Mn$_{3}$Pd$_{5}$ intermetallic (P4/mmm), alternating spin-up and spin-down (110) planes; r²SCAN; ρ$_{calc}$: 9.768 g/cc; mean nearest-neighbor separation: 2.669 Å
Ge$_{3}$SSe$_{5}$ (P31m); r2SCAN+D3(BJ); ρ$_{calc}$: 5.326 g/cc; mean nearest-neighbor separation: 2.492 Å; length of lattice vector a: 6.172 Å; lattice parameter c: 6.095 Å; Ge-site bond length averaged over the 6 nearest neighbours: 2.529 Å
cadmium tin mercury selenide Cd$_{3}$SnHgSe$_{5}$ (R3m); r²SCAN; ρ$_{calc}$: 7.285 g/cc; mean nearest-neighbor separation: 2.849 Å; length of lattice vector a: 4.077 Å; lattice parameter c: 49.93 Å; Hg-site bond length averaged over the 6 nearest neighbours: 2.911 Å
potassium sodium zinc oxide KNaZnO$_{2}$ (C2/m); r²SCAN; ρ$_{calc}$: 3.530 g/cc; mean nearest-neighbor separation: 2.175 Å; length of lattice vector a: 12.27 Å; unit cell dimension b: 3.470 Å; lattice parameter c: 8.695 Å; lattice parameter β (conventional cell): 125.8 degrees
Al$_{3}$NiCu$_{2}$ intermetallic (P4mm); r²SCAN; ρ$_{calc}$: 5.846 g/cc; mean nearest-neighbor separation: 2.490 Å; length of lattice vector a: 3.038 Å; lattice parameter c: 8.209 Å; Al-site bond length averaged over the 12 nearest neighbours: 2.677 Å
sodium carbide (Fm$\bar{3}$m); r²SCAN; ρ$_{calc}$: 1.829 g/cc; mean nearest-neighbor separation: 2.514 Å; length of lattice vector a: 5.028 Å; shortest Na nearest-neighbor distance: 2.514 Å [measured: NaC (tetragonal, I41/acd): density = 1.575 g/cm³]
β-triuranium octaoxide; GGA-PBEsol; ρ$_{calc}$: 8.473 g/cc; mean nearest-neighbor separation: 2.056 Å; length of lattice vector a: 6.983 Å; unit cell dimension b: 11.45 Å; lattice parameter c: 8.257 Å; shortest U nearest-neighbor distance: 1.982 Å [measured: density = 8.38 g/cm³ (β, orthorhombic), a = 7.069, b = 11.445, c = 8.303 Å (diffraction, on the paper's own axes)]
Hf2TiTe6 (C2/m); r2SCAN+D3(BJ); ρ$_{calc}$: 7.314 g/cc; mean nearest-neighbor separation: 2.823 Å; length of lattice vector a: 15.04 Å; unit cell dimension b: 3.902 Å; lattice parameter c: 9.521 Å; lattice parameter β (conventional cell): 108.0 degrees
SrIrNiBiSb (P4/nmm); r²SCAN; ρ$_{calc}$: 10.10 g/cc; mean nearest-neighbor separation: 2.745 Å; length of lattice vector a: 4.541 Å; lattice parameter c: 10.68 Å; Ir-site bond length averaged over the 4 nearest neighbours: 2.687 Å
Pb5GeSe3S3 (P4/mmm); GGA-PBEsol; ρ$_{calc}$: 7.647 g/cc; mean nearest-neighbor separation: 2.892 Å; length of lattice vector a: 4.190 Å; lattice parameter c: 17.83 Å; Ge-site bond length averaged over the 6 nearest neighbours: 2.893 Å
bismuth tin selenide Bi$_{4}$SnSe$_{4}$ (C2/m); r²SCAN; ρ$_{calc}$: 7.296 g/cc; mean nearest-neighbor separation: 2.875 Å; length of lattice vector a: 14.53 Å; unit cell dimension b: 4.277 Å; lattice parameter c: 10.77 Å; lattice parameter β (conventional cell): 120.2 degrees
ReCu$_{2}$Zn intermetallic (P4/mmm); GGA-PBEsol; ρ$_{calc}$: 12.45 g/cc; mean nearest-neighbor separation: 2.573 Å; length of lattice vector a: 2.573 Å; lattice parameter c: 7.628 Å; Re-site bond length averaged over the 12 nearest neighbours: 2.641 Å
L12 Cu$_{3}$Au; GGA-PBEsol; ρ$_{calc}$: 12.39 g/cc; mean nearest-neighbor separation: 2.638 Å; length of lattice vector a: 3.731 Å; Au-site bond length averaged over the 12 nearest neighbours: 2.638 Å [measured: a = 3.749 Å (simple cubic, cP4)]
Fe7Pb (I4/mmm); GGA-PBEsol; ρ$_{calc}$: 9.980 g/cc; mean nearest-neighbor separation: 2.479 Å; length of lattice vector a: 4.031 Å; lattice parameter c: 12.25 Å; Pb-site bond length averaged over the 8 nearest neighbours: 2.638 Å
Ti$_{2}$VNi$_{3}$ intermetallic (R$\bar{3}$m); r²SCAN; ρ$_{calc}$: 6.930 g/cc; mean nearest-neighbor separation: 2.491 Å; length of lattice vector a: 4.823 Å; lattice parameter c: 11.52 Å; Ti-site bond length averaged over the 16 nearest neighbours: 2.836 Å
WTaPd$_{4}$ intermetallic (P4/mmm); r²SCAN; ρ$_{calc}$: 14.18 g/cc; mean nearest-neighbor separation: 2.762 Å; length of lattice vector a: 2.796 Å; lattice parameter c: 11.85 Å; Ta-site bond length averaged over the 12 nearest neighbours: 2.787 Å
cubic LAO (Pm$\bar{3}$m), +1% (001) biaxial strain; r²SCAN; ρ$_{calc}$: 6.474 g/cc; mean nearest-neighbor separation: 2.051 Å; shortest center-to-vertex distance in the O coordination polyhedron: 1.878 Å; distance from O to its farthest first-shell neighbor: 1.911 Å; strain perpendicular to the (001) plane: -0.731 % [measured: unstrained LaAlO3 (perovskite, R-3c): density = 6.532 g/cm³ (from unit-cell volume)]
magnesium mercury zinc telluride MgHgZn$_{3}$Te$_{5}$ (Imm2); HSE06; ρ$_{calc}$: 5.655 g/cc; mean nearest-neighbor separation: 2.699 Å; length of lattice vector a: 4.437 Å; unit cell dimension b: 4.437 Å; lattice parameter c: 31.60 Å; Te-site bond length averaged over the 4 nearest neighbours: 2.725 Å
Mo2Fe3Al (P4/mmm); GGA-PBEsol; ρ$_{calc}$: 8.558 g/cc; mean nearest-neighbor separation: 2.522 Å; length of lattice vector a: 2.895 Å; lattice parameter c: 8.948 Å; Mo-site bond length averaged over the 14 nearest neighbours: 2.713 Å
Au3In2 (R-3m); r²SCAN; ρ$_{calc}$: 12.24 g/cc; mean nearest-neighbor separation: 2.800 Å; length of lattice vector a: 3.959 Å; lattice parameter c: 24.60 Å; shortest Au nearest-neighbor distance: 2.780 Å
K$_{3}$Tl$_{3}$H$_{4}$F$_{2}$ (C2); r²SCAN; ρ$_{calc}$: 4.949 g/cc; mean nearest-neighbor separation: 2.335 Å; length of lattice vector a: 6.632 Å; unit cell dimension b: 11.95 Å; lattice parameter c: 6.599 Å; lattice parameter β (conventional cell): 97.56 degrees
Si$_{2}$H$_{6}$O$_{2}$S (Cmcm); HSE06+D3; ρ$_{calc}$: 1.376 g/cc; mean nearest-neighbor separation: 1.469 Å; unit cell dimension b: 9.440 Å; lattice parameter c: 8.423 Å; Si-site bond length averaged over the 3 nearest neighbours: 1.475 Å
magnesium cadmium copper phosphide MgCdCu$_{4}$P$_{4}$ (C2/m); r²SCAN; ρ$_{calc}$: 5.329 g/cc; mean nearest-neighbor separation: 2.394 Å; length of lattice vector a: 14.70 Å; unit cell dimension b: 3.773 Å; lattice parameter c: 6.425 Å; lattice parameter β (conventional cell): 115.8 degrees
Cs5CoSeO2 (P4/mmm); GGA-PBEsol; ρ$_{calc}$: 4.401 g/cc; mean nearest-neighbor separation: 2.633 Å; length of lattice vector a: 5.820 Å; lattice parameter c: 9.295 Å; Cs-site bond length averaged over the 2 nearest neighbours: 2.938 Å